strained cells' levels (r2SCAN, without spin-orbit coupling) gives Zn$_3$Al$_2$Te$_6$ [R3, No. 146] an electrons' deformation potential of 2.0 eV. r²SCAN gives NiMnF$_6$ [R$\bar{3}$, No. 148] a computed band gap of 1.89 eV. r²SCAN predicts that K22Si10O21 [P1] has an energy of formation of -1.99 eV/atom. GGA-PBEsol gives BaPtH3 [I4/mcm] a net moment of 0.00 μB/atom. PBEsol, with HSE06's band energies gives sodium hydride [P6$_3$/mmc, No. 194] (carriers: holes) a hole mobility from full matrix elements, along the best axis of 77 cm²/(V s), a hole mobility in the basal plane, where the crystal is tetragonal, trigonal or hexagonal of 41 cm²/(V s), a hole mobility along c, where the crystal is tetragonal, trigonal or hexagonal of 77 cm²/(V s), a weighted hole mobility, the mobility times the density-of-states mass to the power 3/2 of 120 cm²/(V s), a momentum relaxation time of holes of 32 fs and an acoustic phonons' share of the holes' resistance, to the nearest 5% of 15 %. r²SCAN gives NiH [Fm-3m] an energy of formation of -0.01 eV/atom. As measured, NiH (Fm-3m) has a formation enthalpy of -4.4 kJ/mol. GGA-PBEsol predicts that ThAg$_2$ [P6/mmm, No. 191] has a logarithmic mean energy of the phonons that couple of 8.2 meV and a product of λ and the phonons' mean square energy of 28 meV². r²SCAN predicts that half-Heusler HoNiSb has a volume of 20.7 Å³/atom. Measurements on it find a volume of 20.74 Å³/atom (diffraction). phonons alone in r2SCAN, at 300 K predicts that Sc$_2$MgH$_2$ [I4/mmm, No. 139] has a mean free path of electrons at 300 K in r2SCAN of 9.3 nm. GGA-PBEsol gives CaCoGe$_2$ [Cmcm, No. 63] a volume of 17.8 Å³/atom. r²SCAN predicts that hexagonal tantalum heminitride [P$\bar{3}$1m, No. 162] has a net moment of 0.00 μB/atom. r²SCAN predicts that LaLu$_5$Pd$_4$ [P4/mmm, No. 123] has a highest vibration at Γ, without the longitudinal shift of 141 cm⁻¹, a lowest optical vibration of 30 cm⁻¹ and a frequency of La in step with its own copies of 66 cm⁻¹. HSE predicts that bismoclite (bismuthyl chloride) [P4/nmm, No. 129] has a computed band gap of 3.61 eV. Experiment gives it a band gap of 3.2 eV (tetragonal). HSE06+D3 predicts that stibioclaudetite (SbAsO$_3$) has a volume of 15.5 Å³/atom. Experimentally, it has a volume of 16.22 Å³/atom (diffraction). r²SCAN gives Cs$_4$NaI$_3$ [Pm$\bar{3}$m, No. 221] a density of 3.07 g/cm³ and a cohesive energy of 2.20 eV/atom. r²SCAN gives ThCr2Si2-type BaPd$_2$As$_2$ [I4/mmm, No. 139] a computed band gap of 0.00 eV. Measurements on it find a band gap of 0 eV (a metal, no gap). r²SCAN gives rutile VO2 [P42/mnm] a volume of 9.7 Å³/atom. Measurements on it find a volume of 9.77 Å³/atom (diffraction). r2SCAN+rVV10 gives CaSnS$_3$ [R$\bar{3}$, No. 148] a net moment of 0.00 μB/atom. r2SCAN+rVV10 gives SbI$_3$Br$_2$Cl$_6$ [P$\bar{1}$, No. 2] an energy of formation of -0.53 eV/atom. r2SCAN+D4 gives CuSiSe$_2$Cl [Pmn2$_1$, No. 31] a density of 4.10 g/cm³. r2SCAN+rVV10 predicts that RhPS [P213] has an energy of formation of -0.87 eV/atom. derived from perturbation theory for the dielectric response (r2SCAN) gives ZrOF$_2$·3H$_2$O [Cmcm, No. 63] a largest principal refractive index of 1.79 and a largest principal Born charge of Zr of 7.67 e. r²SCAN gives La$_3$HoO$_4$Te$_2$ [P4mm, No. 99] (remark: 4f moments left out) a net moment of 0.00 μB/atom. HSE predicts that YBiWO$_6$ [C2, No. 5] has a computed least direct gap of 3.51 eV.